Simulation summary

Task: estimate the PET-MAD-S 1.6 (machine-learned potential) result for ordered Sc0.5In0.5N (space group R3m, #160) (remark: without LO-TO splitting).
Answer: highest Γ-point phonon frequency 578 1/cm

As measured, YRh2 (Fd-3m) has a = 7.488 Å (C15 Cu2Mg type).
Task: estimate the PBEsol result for YRh2 (space group Fd-3m).
Answer: ρ 9.499 g/cm3, mean nearest-neighbor separation 2.782 angstrom, cell length a 7.442 angstrom and mean distance d_avg of the 16 nearest atoms from the Y site 3.120 angstrom

Task: estimate the PBEsol result for ordered ZnSe0.75S0.25 (space group P-43m, #215).
Answer: Voigt–Reuss–Hill shear modulus 29.62 GPa, VRH-averaged elastic modulus E 77.61 GPa, highest Gamma-point phonon wavenumber of the calculated cell 286.8 1/cm, ΔE_mix vs. F-43m ZnSe and F-43m ZnS 7.297 meV atom⁻¹, Voigt-Reuss-Hill Poisson ratio ν_VRH 0.310 and speed of sound (longitudinal, polycrystalline) 4.593 km/s

Q: What does r²SCAN give for L10 PtCd?
A: The ρ is 14.90 g/cm3, the mean nearest-neighbor separation is 2.858 angstrom, the cell length a is 2.979 angstrom and the mean distance d_avg of the 12 nearest atoms from the Pt site is 2.898 angstrom.

Task: estimate the LDA result for KYO2 (space group R-3m) (on the lattice of KLaO2).
Answer: calculated band gap 3.37 eV

Q: What does MACE-MPA-0 (machine-learned potential) give for VTaO4 (space group I-4m2, #119)?
A: The second-order elastic constant C44 is 32.04 GPa, the Voigt-Reuss-Hill Poisson ratio ν_VRH is 0.351, the speed of sound (longitudinal, polycrystalline) is 5.693 km/s, the polycrystalline transverse sound velocity is 2.727 km/s and the Debye characteristic temperature from elastic data is 389.4 K.

Task: estimate the PET-OMat-S (machine-learned potential) result for ordered CdS0.75Se0.25 (space group P-43m, #215).
Answer: V/N 27.1 Å³ per atom

In experiments on InP (F-43m), the volume is 25.41 Å³/atom (diffraction).
Q: What does rev-vdW-DF2 give for zinc-blende indium phosphide (space group F-43m, #216)?
A: The V/N is 26.4 Å³ per atom.

Experiment gives unstrained ZnGeN2 (Pna21) a band gap of 3.4 eV (direct).
Task: estimate the vdW-DF-C09 result for ZnGeN2 (space group R-3m) (+0.5% biaxial strain in the (0001) plane).
Answer: calculated smallest valence-to-conduction band gap at the same k-point 1.014 eV

Task: estimate the SCAN result for TiTaCN (space group P4/mmm, #123) (on the lattice of HfTaCN).
Answer: electronic DOS in a window of about ±0.2 eV centered on the Fermi energy 0.391 states/eV per atom and average band velocity magnitude at EF 7.312 10⁵ m/s

Experimentally, unstrained LiF (Fm-3m) has a volume of 8.17 Å³/atom (diffraction).
Q: What does PBEsol+D3(BJ) give for rock-salt lithium fluoride (+0.5% biaxial strain in the (111) plane)?
A: The V/N is 8.1 Å³ per atom.

Task: estimate the PBEsol result for CuAu-ordered InGaP2 (space group P-4m2) (-2% biaxial strain in the (001) plane).
Answer: ε⊥ (normal to the (001) plane) 1.966 %